Simulation summary

According to r²SCAN, ordered Hf0.25Ti0.75Ge [Pmmm] has a ρ of 7.599 g/cm^3, a mean NN distance of 2.630 Å, a length of lattice vector a of 3.749 Å, a unit-cell parameter b of 4.781 Å, a c of 7.469 Å and a mean bond length between the Ge site and its 12 nearest neighbours of 2.906 Å. According to PBEsol, Sc4CoCu3 [Pmm2] has a ρ of 5.350 g/cm^3, a mean NN distance of 2.587 Å, a length of lattice vector a of 3.278 Å, a unit-cell parameter b of 4.221 Å, a c of 9.632 Å and a mean bond length between the Cu site and its 9 nearest neighbours of 2.700 Å. According to r²SCAN, the Ir-Sn compound IrSn8 [P-62m] has a ρ of 8.171 g/cm^3, a mean NN distance of 2.900 Å, a length of lattice vector a of 8.041 Å, a c of 4.144 Å and a mean bond length between the Ir site and its 9 nearest neighbours of 2.825 Å. At the PBEsol level, ordered Hg0.25Zn0.75Te [I-42m] shows a ρ of 6.396 g/cm^3, a mean NN distance of 2.650 Å, a length of lattice vector a of 6.179 Å, a c of 12.34 Å and a mean bond length between the Hg site and its 4 nearest neighbours of 2.802 Å. At the PBEsol level, SrLiTeF [P4/nmm] shows a ρ of 4.675 g/cm^3, a mean NN distance of 2.619 Å, a length of lattice vector a of 4.272 Å, a c of 9.388 Å and a mean bond length between the Li site and its 8 nearest neighbours of 2.882 Å. At the r²SCAN level, the Sr-Ni-Pt-In compound Sr4Ni3PtIn4 [Pm] shows a ρ of 6.923 g/cm^3, a mean NN distance of 2.864 Å, a length of lattice vector a of 7.533 Å, a unit-cell parameter b of 4.497 Å, a c of 8.362 Å and a lattice parameter β (conventional cell) of 90.37 degrees. At the r²SCAN level, zirconium silicide (ZrSi) [Cmmm] shows a ρ of 5.417 g/cm^3, a mean NN distance of 2.729 Å, a length of lattice vector a of 3.920 Å, a unit-cell parameter b of 4.914 Å, a c of 3.797 Å and a mean bond length between the Zr site and its 12 nearest neighbours of 2.992 Å. As measured, ZrSi (B27 orthorhombic, Pnma) has a density of 5.56 g/cm³. According to r²SCAN+D3(BJ), ordered AlSe0.5S0.5 [R3m] has a ρ of 2.951 g/cm^3, a mean NN distance of 2.373 Å, a length of lattice vector a of 3.647 Å, a c of 24.18 Å and a mean bond length between the Al site and its 4 nearest neighbours of 2.423 Å. At the r²SCAN level, MnB2SiO6 [R-3] shows a ρ of 3.854 g/cm^3, a mean NN distance of 1.502 Å, a length of lattice vector a of 4.546 Å, a c of 14.49 Å and a mean bond length between the Mn site and its 6 nearest neighbours of 2.219 Å. At the r²SCAN+D3(BJ) level, C2N2S3 [Pnma] shows a ρ of 1.869 g/cm^3, a mean NN distance of 1.440 Å, a length of lattice vector a of 9.958 Å, a unit-cell parameter b of 12.71 Å, a c of 4.161 Å and a mean distance between the S site and its first-shell neighbors of 1.877 Å. In the lab, it shows a = 10.06, b = 12.715, c = 4.24 Å (diffraction, on the paper's own axes). At the PBEsol level, the Co-Ni-Sn compound CoNi2Sn [P4/mmm] shows a ρ of 9.869 g/cm^3, a mean NN distance of 2.578 Å, a length of lattice vector a of 3.646 Å, a c of 3.734 Å and a mean bond length between the Co site and its 12 nearest neighbours of 2.599 Å. According to r²SCAN, the Ta-Mo-W-Cu compound Ta6MoW4Cu [Imm2] has a ρ of 16.57 g/cm^3, a mean NN distance of 2.767 Å, a length of lattice vector a of 4.525 Å, a unit-cell parameter b of 6.422 Å, a c of 13.66 Å and a mean bond length between the Cu site and its 8 nearest neighbours of 2.791 Å.